Simulation summary

Compound	Symmetry	System	Functional	Remark	Result	expt.
Sn2Th6As	P-62m	-	r2SCAN	-	formation energy from the elements -0.57 eV per atom	-
ZrSrP2	R-3m	-	r2SCAN	-	formation energy from the elements -1.43 eV per atom	-
MgB6	Pm-3m	gap: own, wavelength: 365, period: 100, width: 30, height: 150	r2SCAN, with independent particles	-	n_film(365 nm) 4.01; film extinction coefficient at 365 nm 0.66	-
TaHf3N2	Cmcm	(201) slab	r2SCAN	-	surface formation energy 2.43 J m⁻²	-
Ga2Pd2Mg7	C2/m	-	r2SCAN with the coupling to phonons	-	Sommerfeld coefficient γ (r2SCAN, SOC-corrected where applicable) 9.31 mJ/(mol K²)	-
LuFe2ScO6	P3	-	HSE06	-	calculated E_g^dir 3.05 eV	Lu0.5Sc0.5FeO3 (alloy, hexagonal, P63cm): band gap 1.75 eV (300 K, UV-Vis absorption)
ThSr2O4	Pbam	-	r2SCAN	-	formation energy from the elements -3.47 eV per atom	-
HgAg2GeTeSe3	P1	(001) slab	r2SCAN+rVV10	may be polar	surface formation energy 0.41 J m⁻²	-